Q: What does PBEsol give for orthorhombic Co₂P ((100) biaxial strain, ε = +2.4%)?
A: The a is 5.224 Å, the b is 3.552 Å, the lattice constant c is 6.689 Å, the calculated density is 7.966 g/cm3, the mean nearest-neighbour distance is 2.191 Å and the shortest Co–X distance (X in the first shell) is 2.159 Å.
In the lab, Co2P (Pnma) shows a = 5.646, b = 3.513, c = 6.608 Å (diffraction, on the paper's own axes). In the lab, unstrained Co2P (C23, Pnma) shows a density of 7.5 g/cm³.

Q: What does PBE give for AlBNP [P3m1] (-1% biaxial strain in the (0001) plane)?
A: The a is 3.141 Å, the lattice constant c is 5.347 Å, the calculated density is 3.008 g/cm3, the mean nearest-neighbour distance is 1.769 Å, the shortest P–X distance (X in the first shell) is 1.967 Å and the first-shell P bond distance (max.) is 1.967 Å.

Task: estimate the PBE0@PBE result for low cristobalite (SiO₂).
Answer: calculated E_gap 8.1 eV
Experiment gives SiO2 (quartz, P3121) a band gap of 9.0 eV (approximate).

Task: estimate the PBEsol result for Ru2GeO [P-6m2].
Answer: atomic volume 12 Å³/atom

Q: What does GW (G0W0@PBE) give for monoclinic WMo₃S₆Se₂ [Pm]?
A: The calculated direct gap E_g,dir is 1.906 eV.

Task: estimate the PBE+D3(BJ) result for wurtzite ZnO [P6₃mc].
Answer: atomic volume 12 Å³/atom
In experiments on ZnO (P63mc), the volume is 11.90 Å³/atom (298 K, diffraction).

Q: What does PBEsol give for PtLiSi [F-43m]?
A: The average DOS within approximately ±0.2 eV of the Fermi level is 0.435 states/eV per atom and the average electron speed at the Fermi level is 8.396 10⁵ m/s.

Task: estimate the r²SCAN result for orthorhombic silver copper tantalum sulfide AgCuTa₂S₆ [Cmmm] (remark: doubtful: the average over energy may be far from the value at the Fermi level itself, and can even change the other way).
Answer: average DOS within approximately ±0.2 eV of the Fermi level 0.165 states/eV per atom

Task: estimate the PBEsol result for orthorhombic In₂Sb₂PAs₃ [Pmm2] (lattice parameters set to In₂Al₂PAs₃ values).
Answer: mean nearest-neighbour distance 2.605 Å and Sb-site bond length averaged over the 4 nearest neighbours 2.667 Å

Q: What does PBE give for tetragonal PbTiO₃ [P4mm] (uniaxial [100] strain of -3%)?
A: The atomic volume is 14 Å³/atom.
Experimentally, unstrained PbTiO3 (P4mm) has a volume of 12.67 Å³/atom (158 K, diffraction).

Q: What does PBEsol give for tetragonal IrAl₂ intermetallic [P4/mmm] (uniaxial [110] strain of +1%)?
A: The mean strain normal to the load axis is -0.354 %.

Task: estimate the PBE result for orthorhombic hafnium vanadium silicide HfV₂Si₂ [Pbcm].
Answer: formation enthalpy -0.5 eV/atom

Q: What does PET-OMAD-S (machine-learned potential) give for 4H-SiC (initial space group P63mc)?
A: The ΔE relative to R3m is 0.43 meV/atom.

Task: estimate the PBE+D3(BJ) result for a two-dimensional (2D) nanosheet of gallium telluride GaTe (+2% in-plane uniaxial strain perpendicular to the shortest lattice vector).
Answer: electron affinity χ 3.9 eV

Q: What does LDA give for GeBi2S2Te2 [R3m]?
A: The average DOS within approximately ±0.2 eV of the Fermi level is 0.135 states/eV per atom.

Q: What does PBE give for rhombohedral lutetium aluminum oxide LuAlO₃ [R3c]?
A: The calculated E_gap is 5.2 eV.

Task: estimate the PBEsol result for tetragonal Co₂GaAl intermetallic [P4/mmm] ((100) biaxial strain, ε = -0.8%).
Answer: average DOS within approximately ±0.2 eV of the Fermi level 0.500 states/eV per atom, average electron speed at the Fermi level 2.622 10⁵ m/s, ΔE vs. the undeformed cell 0.972 meV/atom and half-trace of the in-plane stress tensor (compression negative) -1.728 GPa

Task: estimate the PBE result for tetragonal HfGeTi₂O₈ [P422] (P = 10 GPa).
Answer: atomic volume 10 Å³/atom

Task: estimate the r2SCAN+D3(BJ) result for monoclinic zirconium sulfide ZrS₃ [P2₁/m].
Answer: calculated E_gap 1.5 eV
As measured, it has an optical gap of 2.0 eV (rounded literature value).

Q: What does MACE-MPA-0 (machine-learned potential) give for rhombohedral palladium nickel silicide PdNiSi₄ [R3̄m] (remark: doubtful: it relaxed to a cell whose proportions differ from the given one's by over 8%)?
A: The VRH shear modulus G is 31.36 GPa, the Young's modulus (Voigt–Reuss–Hill average) is 87.84 GPa, the second-order elastic constant C11 is 171.2 GPa, the second-order elastic constant C12 is 116.2 GPa, the second-order elastic constant C13 is 141.1 GPa and the second-order elastic constant C33 is 218.1 GPa.

Task: estimate the PBE result for In2BiBr [Imm2] (+2.25% biaxial strain in the (001) plane, other dimensions held).
Answer: average DOS within approximately ±0.2 eV of the Fermi level 0.335 states/eV per atom and average electron speed at the Fermi level 6.354 10⁵ m/s

Q: What does PBEsol give for CoTi [Pm-3m] (on the lattice of CoFe)?
A: The maximum spin magnetic moment on a single atom is 0.000 μB.

Q: What does Tersoff (force field) give for monoclinic GeSi₂ [Cm]?
A: The atomic volume is 21 Å³/atom.

Q: What does PBEsol give for cubic ZnIr intermetallic [Pm3̄m]?
A: The calculated density is 15.92 g/cm3, the mean nearest-neighbour distance is 2.594 Å, the a is 2.995 Å and the Ir-site bond length averaged over the 8 nearest neighbours is 2.594 Å.